First-principles data

Crystal & Symmetry & measured & Functional & Result \\
\hline
rhombohedral NaNbS3 & R3c & - & r2SCAN+rVV10 & density 3.29 g/cm³; energy above competing phases 136 meV/atom; cohesive energy 4.51 eV/atom \\
molybdenite (MoS2) & P6_3/mmc & electronic permittivity = 6.2 (single crystal, along c, oscillator fit to polarized infrared reflectance), size of the birefringence = 1.34 (layered, uniaxial, at 1550 nm, optically negative, spectroscopic ellipsometry), refractive index = 4.7 (hexagonal, at 589 nm, single value for anisotropic crystal) & an independent-particle absorption spectrum (r2SCAN, shifted to HSE06's gap) & electronic permittivity by independent particles 12.11; spread of the onset of absorption between polarisations 0.68 eV; absorption coefficient at 1310 nm 0.00 per μm; birefringence at 1310 nm 0.802; refractive index at 1310 nm 3.57; theoretical height of the onset of absorption above the band gap 0.76 eV \\